| compound | space group | system | method | ionization potential [eV] | experimental value |
|---|---|---|---|---|---|
| Ga1 La1 O6 Te1 | P$\bar{3}$1c | (10$\bar{1}$2) surface plane, top layer 2 O, then 2 O and GaTe, from the bulk band edges | HSE06 | 8.42 | - |
| scandium sesquiselenide | C2/c | (131) surface plane, top layer Sc$_{2}$Se$_{3}$, then Sc$_{2}$Se$_{3}$, from the bulk band edges | HSE06 | 5.59 | - |
| Sb4(P2Se6)3 | P21/c | (100) surface, ending in 2 Se over Se, from the bulk band edges | r2SCAN+rVV10 | 5.62 | - |
| zinc iridium sulfide (ZnIr$_{2}$S$_{4}$) | Fd$\bar{3}$m | (100) surface plane, top layer a half-occupied layer of Zn, then 2 S, from the bulk band edges | r2SCAN | 5.31 | - |
| Ge1 S2 Se2 Sr2 | Ama2 | (010) surface plane, top layer S, then 2 Se, Ge, Sr, S and 2 Sr, from the bulk band edges | r2SCAN+rVV10 | 8.06 | - |
| orthorhombic stannous selenide | Pnma | (011) surface plane, top layer Sn, then Se, from the bulk band edges | HSE06 | 4.83 | SnSe (orthorhombic (GeS-type, Pnma)): ionisation energy = 4.92 eV ((100) face, XPS secondary cut-off) |
| Ba2TiS4 | P21/m | (10-1) surface, ending in Ba over S, from the bulk band edges | HSE06 | 4.96 | - |
| calcium indium nitride (Ca$_{3}$InN$_{3}$) | Cmcm | (001) surface plane, top layer Ca$_{3}$InN$_{3}$, then Ca$_{3}$InN$_{3}$, from the bulk band edges | r2SCAN | 3.55 | - |